P on Ge's site in GeAs (C2/m) was studied in the study of a defect in HSE06 (with r2SCAN+rVV10's lattice and size correction), where its HSE06 depth of the P donor level below the CBM equals 0.21 eV, its defect acceptor ionization energy EA − EV calculated with HSE06 equals 1.46 eV and its HSE06 depth of the defect's deepest level from the nearer band edge equals 0.21 eV.

Within r2SCAN+rVV10, Sr2MgO2Cl2 (I4/mmm, No. 139) is found to have an enthalpy of formation of -2.99 eV per atom.

The (40-1) surface of CuAl3O6 (Cm) was studied in r2SCAN+U (remark: may be polar), where its surface formation energy equals 1.22 J m⁻².

Within r2SCAN+rVV10, Pb3Bi4Te6 (R-3m) is found to have a shear modulus of 23 GPa and a Young's modulus (Y) of 57 GPa.

Within DFT-r2SCAN, HoNi6Pt24Pb (Pm-3m, No. 221) (remark: 4f moments left out) is found to have a magnetization M of 0.10 μB/atom.

Within DFT-HSE06, Ca2Sb2O5 (P21/m, No. 11) is found to have a theoretical smallest direct band-gap energy Eg,dir of 3.68 eV and a theoretical band gap with SOC of 3.41 eV.

Within DFT-HSE06, scheelite-type KTcO4 (I41/a, No. 88) is found to have a theoretical band gap Eg of 4.72 eV.

Within r2SCAN+rVV10, V7S13 (P-1, No. 2) is found to have a bulk modulus K of 55 GPa.

Within DFT-r2SCAN, Sc7TiV7O28(CO4) (Fmm2) is found to have a magnetization M of 0.00 μB/atom.

Zn(NH2)F (Pmm2, No. 25) was studied in DFT-r2SCAN, where its shear modulus equals 10 GPa and its Young's modulus (Y) equals 28 GPa.

La2NdCuAl2O9 (C2/c, No. 15) was studied in DFT-r2SCAN (remark: 4f moments left out), where its maximum local magnetic moment equals 0.82 μB, its saturation magnetisation μ_0M_s equals 0.00 T and its energy gain of the FM state over the most stable alternative spin configuration equals -165 meV per magnetic atom.

Zn3Ge7P6 (P-42m, No. 111) was studied in DFT-r2SCAN, where its bulk modulus K equals 80 GPa.

Within DFT-r2SCAN, Sr3Ge2As4 (C2/c, No. 15) is found to have a bulk modulus K of 46 GPa.

Within DD-r2SCANH with spin-orbit coupling, Bi2ThO4I2 (I4/mmm, No. 139) is found to have a difference between the lowest direct and fundamental band gaps (E_dir − Eg) in DD-r2SCANH of 0.13 eV.

MnGe2O6 (P42/mnm, No. 136) was studied in DFT-HSE06, where its theoretical band gap Eg equals 3.00 eV.

Within r2SCAN+rVV10, B1 ScSb is found to have an enthalpy of formation of -1.13 eV per atom. In experiments on it, the formation enthalpy is -224 kJ/mol (298 K, direct synthesis calorimetry).